First-principles data

* galena (PbS) (space group Fm-3m): r²SCAN+rVV10 volume 26.2 Å³ per atom [measured: volume 25.86 Å³/atom (120 K, diffraction)]
* delta-cesium lead triiodide (space group Pnma, #62): DFT-PBE energy of formation -1.05 eV per atom [measured: formation enthalpy -538.9 kJ/mol (solution calorimetry in DMSO)]
* monoclinic Li2In2GeSe6 (space group Cc, #9): vdW-DF2 energy of formation -0.71 eV per atom
* trigonal cesium nitrate: r²SCAN+rVV10 energy of formation -1.14 eV per atom [measured: formation enthalpy -506 kJ/mol (298 K)]
* monoclinic SrHI3O9 (space group P2_1/c, #14): DFT (LDA) volume 13.5 Å³ per atom
* pyrochlore ytterbium titanate: LAK isotropic shear modulus 108 GPa, isotropic Young's modulus 274 GPa, isotropic Poisson's ratio 0.273, elastic constant C11 362 GPa, elastic constant C12 120 GPa, elastic constant C13 120 GPa
* AlB2-type scandium diboride (space group P6/mmm, #191): PBE0 bulk modulus 202 GPa [measured: bulk modulus 196 GPa (powder, high-pressure X-ray diffraction)]
* RbTiO(PO4) (space group Pna21): RPBE elastic constant C33 120 GPa, elastic constant C44 44.3 GPa, elastic constant C66 39.6 GPa
* pyrochlore KOs2O6: hybrid DFT (HSE06) lattice constant a 10.077 Å [measured: a = 10.101 Å (cubic beta-pyrochlore, X-ray diffraction)]
* monoclinic CDP (space group P2_1/m, #11): rVV10 elastic constant C33 42.9 GPa, elastic constant C44 9.9 GPa, elastic constant C66 11.0 GPa
* monoclinic Ba(IO3)2·H2O (space group C2/c, #15): r²SCANh lattice constant a 13.195 Å, lattice constant b 8.018 Å, lattice constant c 9.002 Å, cell angle β 131.27 degrees [measured: b = 7.981 Å (single crystal, 295 K, single-crystal X-ray diffraction, on the paper's own axes)]
* cubic Y2O3 (space group Ia-3): BLYP volume 15.6 Å³ per atom [measured: volume 14.90 Å³/atom (295 K, diffraction)]
* orthorhombic Tl2Cu2SnS4 (space group Ibam, #72), on the r2SCAN structure: LAK computed least direct gap 0.90 eV
* orthorhombic Cs2HgSn3Se8 (space group P2_12_12_1, #19): r²SCAN0 energy of formation -0.78 eV per atom
* RbInS2 (space group C2/c), on the r2SCAN+rVV10 structure: HISS computed band gap 3.77 eV
* trigonal Cu3Mg(OH)6Cl2 (space group P-3m1, #164): revPBE spin moment of Cu 0.61 μB
* Mg2Si (space group Fm-3m): r²SCAN+D4 (remark: without LO-TO splitting) top optical phonon 289 cm⁻¹ [measured: highest zone-centre phonon 267 cm⁻¹ (at 300 K)]
* defect chalcopyrite mercury thiogallate: DFT (r2SCAN) volume 22.9 Å³ per atom [measured: volume 22.21 Å³/atom (diffraction)]
* barite (barium sulfate): optB88-vdW isotropic shear modulus 20.7 GPa, isotropic Young's modulus 55.5 GPa, isotropic Poisson's ratio 0.345, elastic constant C11 97.2 GPa, elastic constant C12 54.4 GPa, elastic constant C13 35.2 GPa [measured: shear modulus 23.8 GPa (barite), Young's modulus 57.8 GPa (barite, polycrystal, natural massive barite), Poisson's ratio 0.31 (barite, isotropic polycrystal average)]
* AgAuTe4 (space group P2/c): MS2 bulk modulus 32 GPa [measured: bulk modulus 41.1 GPa (low-pressure monoclinic P2/c, single crystal, 300 K, high-pressure XRD)]
* monoclinic niobium triselenide (space group P2_1/m, #11): revTPSS, Reuss's bound, as under hydrostatic pressure bulk modulus 19 GPa
* tetragonal zirconium orthosilicate (space group I4_1/amd, #141): r²SCAN+D3 computed least direct gap 5.51 eV
* monoclinic In4(P2S6)3 (space group P2_1/c, #14): MS2 lattice constant a 7.235 Å, lattice constant b 10.587 Å, lattice constant c 18.364 Å, cell angle β 106.35 degrees
* alpha-bismuth(III) oxide (space group P2_1/c, #14): r²SCANh computed least direct gap 3.66 eV [measured: Bi2O3 (β, tetragonal, P-421c): band gap 2.58 eV]